{"formula": "ZrTiSi2", "case": "(100) film, about 7 Å thick (on the ordered crystal's own axes), with W for the outermost Ti", "xc": "HSEsol", "calculated electronic band gap [eV]": 0.00}
{"formula": "MgCo6Si2Ge4", "sg": "P-6m2", "xc": "DFT-r2SCAN", "calculated electronic band gap [eV]": 0.00}
{"formula": "NiAs-type MnSb", "sg": "P6_3/mmc", "case": "(10-10) facet, 14.2 Å slab", "xc": "DFT-PBE", "calculated electronic band gap [eV]": 0.00}
{"formula": "Ru8Ge2BP", "sg": "I4mm", "xc": "DFT-PBEsol", "calculated electronic band gap [eV]": 0.00}
{"formula": "ScAlO3", "sg": "R-3c", "xc": "DFT-HSE06", "calculated electronic band gap [eV]": 5.74}
{"formula": "LiTiO2", "sg": "P4/mmm", "xc": "AM05", "calculated electronic band gap [eV]": 0.00}
{"formula": "SnSb2S2Te2", "sg": "R3m", "case": "two-dimensional crystal, 2-layer stack", "xc": "r2SCAN+rVV10", "calculated electronic band gap [eV]": 0.19}
{"formula": "cubic AlP", "xc": "HSE06@PBE", "calculated electronic band gap [eV]": 2.30, "lab value": "band gap 2.4 eV (300 K)"}
{"formula": "Ga4AlPAs4", "sg": "Imm2", "xc": "HSE06@PBE", "calculated electronic band gap [eV]": 1.76}
{"formula": "ordered Hf0.5Zr0.5O2", "case": "(010) surface slab, ~10 Å thick, indexed on the ordered crystal's axes, outermost O replaced by S", "xc": "HSE06@PBE", "calculated electronic band gap [eV]": 3.71}
{"formula": "CoPt2Cu", "sg": "Pmmm", "case": "(110) facet, 6.5 Å slab", "xc": "DFT-r2SCAN", "calculated electronic band gap [eV]": 0.00}
{"formula": "ordered WS1.5Se0.5", "sg": "Pmn2_1", "case": "two-dimensional crystal, 1-layer slab", "xc": "rev-vdW-DF2", "calculated electronic band gap [eV]": 1.82}
{"formula": "Ge3C", "sg": "P3m1", "case": "(11-20) facet, 7.2 Å slab", "xc": "DFT-PBEsol", "remark": "doubtful: the gap is so narrow that the bands may be crossed or inverted", "calculated electronic band gap [eV]": 0.03}
{"formula": "Cs3Rb3Cl3IBr2", "sg": "Cmm2", "xc": "DFT-PBE", "calculated electronic band gap [eV]": 4.29}
{"formula": "RhPtAl2", "sg": "P4/mmm", "case": "(110) surface, 6.6 Å film", "xc": "DFT-PBE", "calculated electronic band gap [eV]": 0.00}
{"formula": "baddeleyite TiO2", "case": "(001) facet, 4.9 Å slab", "xc": "DFT-PBE", "calculated electronic band gap [eV]": 2.84, "lab value": "bulk TiO2 (anatase, I41/amd): band gap 3.2 eV"}
{"formula": "In2Ga4Se3S3", "case": "sheet", "xc": "DFT-HSE06", "calculated electronic band gap [eV]": 2.93}
{"formula": "ScSbGa2YN5", "sg": "Imm2", "xc": "DFT-HSE06", "calculated electronic band gap [eV]": 0.00}
{"formula": "ordered In0.5Al0.5Se0.5Te0.5", "case": "two-dimensional crystal", "xc": "AM05", "calculated electronic band gap [eV]": 0.57}
{"formula": "IrNi2Cu", "sg": "Pmmm", "case": "(110) surface, 4.2 Å film", "xc": "PW91", "calculated electronic band gap [eV]": 0.00}
{"formula": "GaS", "sg": "R-3m", "case": "sheet, 3 layers", "xc": "r2SCAN+rVV10", "calculated electronic band gap [eV]": 2.22, "lab value": "GaS (3-layer polytype, R-3m): band gap 2.55 eV (film, room-temperature photoluminescence)"}
{"formula": "Fe2CoPd", "sg": "P4/mmm", "case": "(110) facet, 5.7 Å slab", "xc": "DFT-PBE", "calculated electronic band gap [eV]": 0.00}
{"formula": "CsI3", "sg": "Pnma", "case": "(001) facet, 15.7 Å slab", "xc": "DFT-HSE06", "calculated electronic band gap [eV]": 2.83, "lab value": "bulk CsI3 (Pnma): band gap 1.79 eV (single crystal)"}
{"formula": "CrBr3", "sg": "R-3", "case": "sheet, 2 layers", "xc": "DFT-r2SCAN", "calculated electronic band gap [eV]": 2.05, "lab value": "bulk CrBr3 (R-3): optical gap 1.68 eV (4.2 K, optical absorption)"}